Computed values

ZnTe [F-43m], +1% biaxial strain in the (111) plane by HSE06 => calculated Eg 1.70 eV [experiment: unstrained ZnTe (zinc blende, F-43m): band gap 2.25 eV]
HfZrS4, sheet, on the lattice of HfTiS4 by PBE => IP 6.17 eV
trigonal CSi5 [P31m] by GFN1-xTB (tight binding) (remark: without LO-TO splitting) => ω_max(Γ) 584 cm-1
FeNi7 [Cmmm] by PET-OMat-S (machine-learned potential) (remark: without LO-TO splitting) => ω_max(Γ) 294 cm-1
orthorhombic C2Hf4N3Zr [Imm2] by MACE-MPA-0 (machine-learned potential) => GH 173.7 GPa, polycrystalline Young's modulus (Hill) 429.9 GPa
half-Heusler PdSnZr, (111)-plane biaxial strain: +1.5% by MACE-MPA-0 (machine-learned potential) (remark: without LO-TO splitting) => ω_max(Γ) 172 cm-1
trigonal BrMn2P [P3m1] by LDA (remark: doubtful: the cell isn't fully relaxed) => N(EF) 0.885 states/eV per atom, Fermi velocity averaged over the Fermi surface 1.369 10⁵ m/s, spin polarization near EF 65.55 %, highest spin moment of any atom 0.809 μB
trigonal Nb4S3Se4Te [P3m1] by r2SCAN => mean density of states in a window of roughly ±0.4 eV centred on EF 0.727 states/eV per atom
cubic BaCaHf2O6 (barium calcium hafnium oxide) [Fm-3m] by PBE => directional harmonic mean hole mass ⟨1/mh*⟩⁻¹ 1.265 m_0
CuAu-ordered AlAs2Ga [P-4m2], +3% axial strain in the [100] direction by PBE+D3(BJ) => directional harmonic mean hole mass ⟨1/mh*⟩⁻¹ 0.172 m_0
A15 HgTi3 by PBEsol (remark: doubtful: it includes the strain energy of another functional's geometry) => enthalpy of formation -0.20 eV/atom
hexagonal CsNiCl3 (cesium nickel chloride) [P6_3/mmc], -1.2% axial strain in the [0001] direction by PBEsol+U => mean atomic volume 25.5 Å^3/atom [experiment: unstrained CsNiCl3 (P63/mmc): volume 25.93 Å³/atom (100 K, diffraction)]